DFT results

crystal, space group, system, functional, remark, result, measured
FeNi4Zn3, P4/mmm, -, MACE-MPA-0 (machine-learned potential), -, volume 12.0 Å³/atom, -
Cs3Cl2Br, P-6m2, uniaxial [0001] strain of +1.6%, LDA, -, mean electron mass 0.39 m_e, -
tantalum niobium chromium carbide (TaNb4CrC3), Cm, -, r²SCAN, -, density 8.847 g/cm³; mean distance to the nearest neighbour 2.119 Å; lattice constant a 15.94 Å; lattice constant b 3.097 Å; lattice constant c 4.872 Å; β of the conventional cell 91.31 °, -
tantalum boride (Ta3B2), P4/mbm, biaxially strained by -4.5% in the (110) plane, r²SCAN, -, calculated band gap 0.00 eV, -
intermetallic CrAu3, Pm-3m, 120° spiral spin structure, HSE06, -, calculated band gap 0.00 eV, -
PtCo2Ni9, P4/mmm, at 4 GPa, WC, -, net moment 0.78 μB/atom, -
intermetallic LaPtPd2Ga2, Cmmm, -, GGA-PBEsol, -, density of states within about 0.2 eV of the Fermi level 0.453 states/eV per atom, -
MoW3Te8, Cm, -, optB88-vdW, doubtful: it includes the strain energy of another functional's geometry, energy relative to the Pm order -1.056 meV/atom, -
Pd4In3Sn3, P2/c, -, GGA-PBEsol, -, energy of formation -0.44 eV/atom, -
K2HgSiTe4, P42/mcm, "P-42m ordering, 0% unlike pairs", SevenNet-0 (machine-learned potential), -, transverse speed of sound in a polycrystal 1.221 km/s; elastic Debye temperature 125.7 K, -
Zn4SnGeO8, C2/m, -, SevenNet-l3i5+D3(BJ) (machine-learned potential), -, shear modulus (Hill average) 57.21 GPa; Young's modulus (Hill average) 152.9 GPa; Poisson's ratio (Hill average) 0.336; longitudinal speed of sound in a polycrystal 6.171 km/s; transverse speed of sound in a polycrystal 3.066 km/s; elastic Debye temperature 456.2 K, -
Pt4Ni4Ga, I4/mmm, -, GGA-PBEsol, -, net moment 0.14 μB/atom, -
Ga5N2AsSb2, I-4m2, -, r²SCAN, -, density of states within about 0.2 eV of the Fermi level 0.153 states/eV per atom, -
Ga2Al4P3Sb3, P-4m2, biaxially strained by -1.2% in the (001) plane, GGA-PBEsol, -, calculated smallest direct gap 0.401 eV, -
ZnS2O7, P-1, -, HSE06, -, calculated band gap 6.88 eV, -
terbium oxide (Tb2O3), P-3m1, biaxially strained by -1% in the (0001) plane, r²SCAN, -, volume 13.8 Å³/atom, unstrained Tb2O3 (C2/m): volume = 14.19 Å³/atom (diffraction)